Calculated properties

Compound, Symmetry, Method, Result, measured
Ti5C2N3, R-3m, PBEsol, density of states within about 0.2 eV of the Fermi level 0.324 states/eV per atom, -
rock-salt NbC, Fm-3m, PBE, density of states within about 0.2 eV of the Fermi level 0.362 states/eV per atom; mean Fermi velocity 8.187 10⁵ m/s; shear modulus (Hill average) 201.5 GPa; Young's modulus (Hill average) 494.3 GPa; elastic constant C11 657.9 GPa; elastic constant C12 123.1 GPa, "shear modulus 200 GPa (cubic, 293 K), Young's modulus 429 GPa (polycrystal, 300 K, nanoindentation), C11 620 GPa (rock salt, single crystal), C12 200 GPa (rock salt, single crystal)"
SnGe, P6_3/mmc, r²SCAN, density of states within about 0.2 eV of the Fermi level 0.500 states/eV per atom; mean Fermi velocity 10.13 10⁵ m/s, -
TiWAl6, P4/mmm, PBE, density of states within about 0.2 eV of the Fermi level 0.351 states/eV per atom; shear modulus (Hill average) 91.95 GPa; Young's modulus (Hill average) 221.2 GPa; elastic constant C11 207.7 GPa; elastic constant C12 114.4 GPa; elastic constant C13 52.64 GPa, -